Computed values

PBEsol predicts that C54 TiSi2 [Fddd] (-1.2% uniaxial strain along [001]) has a volume of 14 Å³ per atom. Experiment gives unstrained TiSi2 (Fddd) a volume of 14.14 Å³/atom (diffraction).
HSE06 gives monoclinic Ca₂IrPdZn [Cm] a volume of 21 Å³ per atom.